Simulation summary

AgSe(110) surface [F-43m], 8.3 Å thick film by PBEsol => work function 5.7 eV
Sr2MgWO6 [I4/m], (100) surface, 11.1 Å film by PBE (remark: doubtful: it includes the strain energy of another functional's geometry) => γ_surf 1.3 J/m²
Cd2HgS2Te [P3m1], (11-20) surface, 8.6 Å film by r2SCAN => ionization potential (IP) 5.8 eV
Ba2SrPt3Sb3 [R32], Cd substituting for Sb, 1 in 12 by PBEsol => DOS near EF (about ±0.4 eV) 0.539 states/eV per atom
TaNbAsP [P3m1] by PBE => lattice constant a 3.368 Å, length of lattice vector c 6.837 Å, D_calc 9.388 g cm⁻³, average nearest-neighbor distance ⟨dNN⟩ 2.565 Å, min. internuclear distance 2.542 Å
Ta3ZrNb2Sn2 [Pmm2] by PBEsol => DOS near EF (about ±0.4 eV) 1.081 states/eV per atom, Ta3Nb3Sn2–Ta3Zr3Sn2 mixing energy (Pmm2 endmembers as reference) 19.76 meV/atom
alpha-titanium trichloride [R-3], Cd_Ti defect, 12.5% Cd doping by PBE+D3(BJ) (remark: doubtful: the average over energy may be far from the value at the Fermi level itself, and can even change the other way) => DOS near EF (about ±0.4 eV) 0.502 states/eV per atom, spin polarization near EF 87.96 %
SnGeSi2O8 [C2] by PBE+D3(BJ) => CBM effective mass 0.61 m0
MgY2C2 [P-6m2], Au substituting for Mg, 1 in 7 by PBEsol (remark: doubtful: the average over energy may be far from the value at the Fermi level itself, and can even change the other way) => DOS near EF (about ±0.4 eV) 0.318 states/eV per atom
niobium nitride (NbN), film, in (11-20) orientation,, ~9 Å thick by LDA => lattice constant a 2.841 Å, lattice parameter b 5.059 Å, average nearest-neighbor distance ⟨dNN⟩ 2.131 Å, distance between the outermost atomic planes 7.120 Å
delafossite AgRhO2(11-20) surface [R-3m], 7.8 Å thick film by PBE => calculated band gap Eg 0.0 eV [expt.: bulk AgRhO2 (R-3m): band gap 1.7 eV (powder, diffuse reflectance)]
K3NaTe2O8 [P-3m1] by r2SCAN (remark: doubtful: it includes the strain energy of another functional's geometry) => formation energy -1.6 eV per atom
HfGeO4 [P2/c] by PBE (remark: doubtful) => hole effective mass (harmonic mean over directions) 2.622 m0
TlInS2-II [R-3m], (11-20) surface, 7.7 Å film by HSE06@PBE => calculated band gap Eg 1.7 eV [expt.: bulk TlInS2 (monoclinic layered, C2/c): band gap 2.23 eV (300 K, optical measurements)]
Zn2SSe [P-4m2] by HSE06@PBE => calculated maximum gap around the Fermi energy 2.733 eV, calculated gap between the highest occupied and lowest unoccupied levels 2.733 eV
magnesium phosphide (Mg3P2) [Pn-3m], (111) surface, 10.4 Å thick film by r2SCAN => calculated minimum vertical band gap 1.771 eV [expt.: bulk Mg3P2 (Ia-3): band gap 1.6 eV (approximate value)]